First-principles data

Crystal & Space group & Case & Theory & Remark & Result & lab value \\
\hline
CaLa2FeO6 & R-3, No. 148 & +1% [0001] uniaxial strain & LAK & - & magnetic moment 0.20 μB per atom & - \\
Mo3ReS6Se2 & P3m1, No. 156 & - & r²SCAN+D3(BJ) & - & density of states within about 0.4 eV of the Fermi level 0.234 states/eV per atom & - \\
GeAs2STe3 & Imm2 & at 3 GPa & PET-OMat-S (machine-learned potential) & - & volume 25.9 Å³ per atom & - \\
ScBi2FeO6 & R3 & +2% biaxial strain in the (0001) plane & PBEsol & - & magnetic moment 0.50 μB per atom & - \\
Cd3ZnS2Se2 & Pm & +1.2% biaxial strain in the (001) plane & PBEsol & - & longest distance from S to its first shell of neighbours 2.562 Å; strain normal to the (001) plane -1.022 % & - \\
Mn2Fe2PdNi11 & Amm2, No. 38 & - & PBEsol & - & volume 11.0 Å³ per atom & - \\
WMo5N6 & C2/m, No. 12 & -2% [010] uniaxial strain & PBEsol & - & density of states within about 0.4 eV of the Fermi level 0.459 states/eV per atom; energy relative to the unstrained cell 6.284 meV/atom; uniaxial stress, positive in tension -10.50 GPa & - \\
FeMnSSe & R3m, No. 160 & -1.2% isotropic strain within the (10-10) plane & PBEsol & - & strain normal to the (10-10) plane 1.206 % & - \\
LaNbO4 & P-4m2 & - & revTPSS & - & calculated band gap 1.42 eV & LaNbO4 (monoclinic fergusonite, C2/c): band gap = 4.35 eV (powder, UV-vis diffuse reflectance) \\
rutile titanium(IV) oxide & - & +0.5% isotropic strain within the (001) plane & LDA & - & volume 10.1 Å³ per atom & unstrained TiO2 (P42/mnm): volume = 10.41 Å³/atom (diffraction) \\
GaY3N4 & P-43m & - & PBE & - & bulk modulus 116 GPa & - \\
Ni3Fe & C2/m, No. 12 & - & EAM (force field) & - & volume 11.1 Å³ per atom & Ni3Fe (Pm-3m): volume = 11.14 Å³/atom (diffraction) \\
GaAlB2N4 & P1, No. 1 & 58% unlike-species pairs, P1 ordering & PET-MAD-S 1.6 (machine-learned potential) & - & shear modulus (Hill average) 104.8 GPa; Young's modulus (Hill average) 269.4 GPa; highest zone-centre vibration of the computed cell 1263 cm⁻¹; energy relative to the Cm order with 54% unlike pairs -70.40 meV/atom & - \\
SnHgTeSe & - & 2D slab, in-plane uniaxial ε = -0.75%, ⊥ shortest lattice translation & LDA & doubtful: the k-mesh, or the interpolation on it, may be too coarse & density of states within about 0.2 eV of the Fermi level 0.416 states/eV per atom & - \\
ordered Sn0.25Si0.75 & P-3m1, No. 164 & -1.5% biaxial strain in (10-10), no Poisson relaxation & PBEsol & - & calculated band gap 0.00 eV & - \\
theta-aluminum(III) oxide & - & +2% [001] uniaxial strain & PET-OMAD-S (machine-learned potential) & - & volume 9.5 Å³ per atom & unstrained Al2O3 (C2/m): volume = 9.37 Å³/atom (diffraction) \\
VNbCN & P-6m2, No. 187 & - & r2SCAN & doubtful: it includes the strain energy of another functional's geometry & formation energy -0.83 eV per atom & - \\
Au10InBi & C2, No. 5 & -1.5% isotropic strain within the (100) plane & r2SCAN & - & calculated band gap 0.00 eV & - \\
Sc6MgCdC2 & Fm-3m & +1.5% biaxial strain in the (001) plane & r2SCAN & - & density of states within about 0.2 eV of the Fermi level 1.057 states/eV per atom & - \\
V2CN & P4/mmm, No. 123 & - & LDA & - & density of states within about 0.2 eV of the Fermi level 0.612 states/eV per atom; mean Fermi velocity 4.785 10⁵ m/s & - \\
BaTiO3 & C2221 & - & HSE06 & - & calculated smallest direct gap 3.625 eV & BaTiO3 (P4mm): smallest direct gap = 3.05 eV (298 K, optical absorption) \\
CaCl2-type platinic oxide & - & +2.4% isotropic strain within the (001) plane & PBE & without LO-TO splitting & highest zone-center phonon 630 cm⁻¹ & unstrained PtO2 (α, P-3m1): highest zone-centre phonon = 560 cm⁻¹ (Eg, highest of Raman-active modes only, Raman scattering) \\
InGa2N3 & P3m1, No. 156 & +1.2% [1-100] uniaxial strain & PBEsol & - & mean transverse strain -0.318 % & - \\
Ti4CoNi3Si4 & Pm, No. 6 & +1% isotropic strain within the (001) plane & PBE & - & longest distance from Si to its first shell of neighbours 2.663 Å; strain normal to the (001) plane -0.736 % & - \\